Simulation summary

orthorhombic CaCu<sub>2</sub> (No. 74) | r²SCAN | volume: 18.2 Å³ per atom
SnSi5 (P2/m) | GFN1-xTB (tight binding) | B<sub>0</sub>: 78 GPa
monoclinic Zn<sub>2</sub>MoWS<sub>8</sub> (No. 3) | r2SCAN+rVV10+SOC | volume: 20.4 Å³ per atom
Ga4PAsSb2 (R3m), at 6 GPa | SevenNet-l3i5 (machine-learned potential) | lowest ω<sub>opt</sub>(Γ) (< 0 if imaginary): 36.21 cm⁻¹
trigonal MgCdS<sub>2</sub> (No. 156) | AM05 | volume: 24.3 Å³ per atom
hexagonal YNi<sub>3</sub>Ag<sub>2</sub> (No. 191) | HISS | volume: 15.9 Å³ per atom
rhombohedral ZnZr<sub>2</sub>N (No. 166) | PET-OMat-S (machine-learned potential) | B<sub>0</sub>: 117 GPa
tetragonal Nb<sub>4</sub>WCr (No. 123) | LAK | density of states within about 0.2 eV of the Fermi energy: 1.066 states/eV per atom
double perovskite strontium aluminum tantalate (No. 225), uniaxially strained by -2.4% along [001] | r²SCAN (remark: without LO-TO splitting) | top zone-centre optical mode: 891 cm⁻¹
monoclinic KLiSnS<sub>2</sub> (No. 12) | r2SCAN+D3(BJ)-ATM | average high-frequency dielectric constant: 4.294 | n<sub>avg</sub> (long-wavelength limit, mean over directions): 2.072
monoclinic Sr<sub>6</sub>AsN (No. 12), -3% strain along the [100] axis, no transverse cell relaxation | GGA-PBEsol (remark: without LO-TO splitting) | top zone-centre optical mode: 305 cm⁻¹
rhombohedral hafnium diselenide (No. 166), pressure: 2 GPa | r2SCAN+D3(BJ) (remark: without LO-TO splitting) | top zone-centre optical mode: 226 cm⁻¹
CsMg2Cd2As3 (Pmmm) | PET-OMAD-S+D3(BJ) (machine-learned potential) | volume: 24.7 Å³ per atom
orthorhombic BeCdSeTe (No. 25), +1.5% biaxial strain parallel to (100), zero out-of-plane strain | HSE | mean nearest-neighbour (NN) spacing: 2.465 angstrom | smallest first-neighbour distance of tellurium: 2.491 angstrom | longest Te–X distance (X = first-shell neighbor): 2.491 angstrom
SnGe5C2 (Cmm2) | HSE12s | theoretical bandgap: 0.00 eV
trigonal magnesium telluromolybdate (No. 149) | r²SCAN (remark: doubtful) | conduction-band effective mass: 1.69 m_0
InGaBP3 (P63mc) | AM05 (remark: doubtful: it includes the strain energy of another functional's geometry) | formation energy per atom: -0.01 eV/atom
Mn2PtGe (P4/mmm), -1.2% uniaxial strain along [100] | HSE12 | lowest ω<sub>opt</sub>(Γ) (< 0 if imaginary): 90.34 cm⁻¹
orthorhombic Ba<sub>3</sub>CaO<sub>4</sub> (No. 65) | r²SCAN | volume: 19.4 Å³ per atom
rhombohedral BeZn<sub>3</sub>S<sub>4</sub> (No. 160), uniaxially strained by +0.8% along [1-100] | GGA-PBEsol (remark: without LO-TO splitting) | top zone-centre optical mode: 591 cm⁻¹
tetragonal Au<sub>3</sub>AsTe<sub>4</sub> (No. 121), +1.5% biaxial strain parallel to (001) | v2-sregTM | density of states within about 0.2 eV of the Fermi energy: 0.447 states/eV per atom
Ti5Pd (Cmmm), +3% uniaxial strain along [100] | LDA (VWN) | density of states within about 0.2 eV of the Fermi energy: 1.528 states/eV per atom
orthorhombic Rb<sub>4</sub>Au<sub>4</sub>Se<sub>2</sub>TeS (No. 44) | r²SCAN | conduction-band effective mass: 0.43 m_0
tetragonal Cs<sub>2</sub>Sr<sub>2</sub>PBi (No. 99) | GGA-PBEsol (remark: doubtful) | average high-frequency dielectric constant: 6.708 | n<sub>avg</sub> (long-wavelength limit, mean over directions): 2.590
monoclinic PbBrI (No. 12) | rVV10 (remark: without LO-TO splitting) | top zone-centre optical mode: 116 cm⁻¹
LiScI4 (P2/m) | DFT-LDA | lowest ω<sub>opt</sub>(Γ) (< 0 if imaginary): 52.81 cm⁻¹
TiWCrC3 (P3m1) | r²SCAN | volume: 9.8 Å³ per atom
zinc silicate phase II, pressure: 9 GPa | r²SCAN | volume: 10.7 Å³ per atom [experiment: Zn2SiO4 (R-3) at ambient pressure: volume 12.52 Å³/atom (diffraction)]
tetragonal In<sub>3</sub>GaAs<sub>4</sub> (No. 115) | PET-OMAD-S (machine-learned potential) | volume: 26.8 Å³ per atom
hexagonal CdZn<sub>2</sub>S<sub>3</sub> (No. 186) | HSE | formation energy per atom: -0.85 eV/atom
tetragonal Hf<sub>3</sub>TiPd<sub>2</sub> (No. 99) | MACE-MPA-0 (machine-learned potential) | B<sub>0</sub>: 141 GPa
orthorhombic Ga<sub>4</sub>NAs<sub>3</sub> (No. 25) | OFR2 | density of states within about 0.2 eV of the Fermi energy: 0.027 states/eV per atom